Computed values

- GaAl5P6 (space group P31m), +1.6% biaxial strain in the (0001) plane: GGA-PBE unit-cell parameter a 6.840 angstrom, lattice parameter c 6.340 angstrom, ρ 2.524 g/cm3, mean nearest-neighbour distance 2.396 angstrom, min. P–1NN distance 2.395 angstrom, first-shell P bond distance (max.) 2.414 angstrom
- beta-V2Mn2O7 (space group C2/m), +1.2% uniaxial strain along [010]: GGA-PBE unit-cell parameter a 6.378 angstrom, cell parameter along the b axis 8.884 angstrom, lattice parameter c 5.046 angstrom, ρ 3.845 g/cm3, mean nearest-neighbour distance 1.815 angstrom, min. V–1NN distance 1.744 angstrom; vs experimental value: V2Mn2O7 (beta, monoclinic, C2/m): a = 6.713, b = 8.725, c = 4.969 Å (diffraction, on the paper's own axes); unstrained V2Mn2O7 (thortveitite type, C2/m): density 3.8 g/cm³ (X-ray)